monoclinic rhodium niobium oxide RhNb2O7 (space group P21/c) by r²SCAN+rVV10 (remark: the magnetic order is undecided) → net moment 0.1 μB/atom
orthorhombic strontium titanium oxide SrTiO2 (space group Pmma) by r²SCAN+U → density 4.57 g/cm³, energy above competing phases 192 meV/atom, states at Fermi level 0.04 per eV per atom
orthorhombic barium chromium telluride BaCr2Te4 (space group Pmmn) by r²SCAN → energy of formation -0.9 eV/atom
SrRuO5 (space group P6422) by r²SCAN → energy of formation -1.5 eV/atom
orthorhombic CaSeO4 (space group Cmcm) by r²SCAN → density 3.34 g/cm³, energy above competing phases 28 meV/atom, cohesive energy 4.45 eV/atom; vs experimental value: CaSeO4 (tetragonal, I41/a): density 3.93 g/cm³
rhombohedral cesium potassium barium antimonide Cs3K7BaSb4 (space group R3m) by r²SCAN → energy of formation -0.7 eV/atom
rhombohedral thorium beryllium silicide Th2BeSi (space group R3m), no spin by r²SCAN → energy of formation -0.4 eV/atom
monoclinic palladium scandium sulfide Pd3Sc2S6 (space group C2/m) by HSE → computed least direct gap 1.00 eV
Ba3RuO5 (space group P4/ncc) by r²SCAN → density 6.03 g/cm³, energy above competing phases 151 meV/atom, cohesive energy 5.21 eV/atom
tetragonal zinc molybdenum oxide ZnMoO4 (space group I-4), no spin by r²SCAN → volume 24 Å³/atom; vs experimental value: ZnMoO4 (P-1): volume 14.27 Å³/atom (diffraction)
rhombohedral Li3Cu3MgNiO8 (space group R-3m) by r²SCAN+U → net moment 0.5 μB/atom
CaF2 (space group Fm-3m) by r²SCAN → shear modulus 44.2 GPa, Young's modulus 114 GPa; vs experimental value: shear modulus 42.6 GPa (298 K, Hill average of single-crystal elastic constants, ultrasonic), Young's modulus 110 GPa
monoclinic GaAlTeSe2 (space group Cc) by HSE → computed least direct gap 1.84 eV
Na2ZnSn (space group Cmcm), (100) surface by r²SCAN → surface energy 0.3 J/m2
YFe2IrB2 (space group R-3m) by r²SCAN → density 9.41 g/cm³, cohesive energy 5.94 eV/atom, states at Fermi level 0.347 per eV per atom
tetragonal intermetallic Mn3PdGa8 (space group P4/mmm) by r²SCAN → volume 17 Å³/atom
Ba4As2Te (space group I-42d), light: 638, lifetime: 1, gap: G0W0, bands: semilocal by G0W0@r²SCAN, with r²SCAN's spin-orbit correction → computed band gap in the cell 1.94 eV
trigonal tantalum vanadium carbide TaVC (space group P3m1) by r²SCAN → energy of formation -0.6 eV/atom
orthorhombic B6As (space group Cmcm) by diffusion Monte Carlo on cohesion (with LDA's fixed nodes) → cohesive energy by diffusion Monte Carlo 5.79 eV per atom
trigonal Si2O3F2 (space group P321) by HSE → computed band gap 8.3 eV
orthorhombic intermetallic CsAu (space group Cmcm), no spin by r²SCAN → volume 40 Å³/atom; vs experimental value: CsAu (Pm-3m): volume 38.71 Å³/atom (diffraction)
monoclinic BiSbPo2Te (space group P21/m) by r²SCAN+rVV10 → energy of formation -0.2 eV/atom
AlSiCN (space group P3m1) by r²SCAN → shear modulus 157 GPa, Young's modulus 380 GPa
TiV2Mn4Ga (space group I4/mmm) by r²SCAN → density 6.88 g/cm³, energy above competing phases 22 meV/atom, cohesive energy 3.96 eV/atom, states at Fermi level 0.30 per eV per atom